Simulation summary

Formula & Space group & System & Method & Remark & Result & expt. \\
\hline
calcium titanate (CaTiO$_3$) & Amm2, #38 & - & DFT (PBEsol) & - & volume per atom 12 Å³/atom & CaTiO3 (Pnma): volume 11.17 Å³/atom (298 K, diffraction) \\
DyMn9Ge2 & I41/amd & - & DFT (PBE) & - & volume per atom 13 Å³/atom & - \\
HfTiNbN$_3$ & P$\bar{3}$m1, #164 & P$\bar{3}$m1 ordering, 0% unlike pairs & PET-OMat-S (machine-learned potential) & - & volume per atom 11 Å³/atom & - \\
L10 AuAg & P4/mmm, #123 & [100] axis strained uniaxially by +3% & SCAN & - & electronic DOS in a window of about ±0.2 eV centered on the Fermi energy 0.285 states/eV per atom; mean magnitude of the group velocity on the Fermi surface 12.84 10⁵ m/s & - \\
ramsdellite MnO2 & Pnma & -1.5% biaxial strain in the (001) plane & PBE+U & - & computed E$_g$ 1.8 eV & unstrained MnO2 (β): band gap 0.26 eV (thermal gap from intrinsic conduction, intrinsic conductivity vs temperature) \\
LiNbO3-type lithium tantalate & - & - & DFT (PBEsol) & - & volume per atom 11 Å³/atom & volume 10.57 Å³/atom (293 K, diffraction) \\
Au$_3$Bi$_2$PS$_6$ & P$\bar{3}$m1, #164 & - & DFT (PBEsol) & doubtful & electronic DOS in a window of about ±0.4 eV centered on the Fermi energy 0.265 states/eV per atom & - \\
Ba$_2$SrSn$_3$O$_9$ & P$\bar{3}$m1, #164 & - & SevenNet-l3i5 (machine-learned potential) & - & C$_{44}$ 89.04 GPa; ν (Hill average) 0.239; longitudinal wave velocity of the polycrystalline aggregate 6.245 km/s; transverse elastic wave velocity in the polycrystal 3.657 km/s; Debye temperature from elastic wave velocities 495.9 K & - \\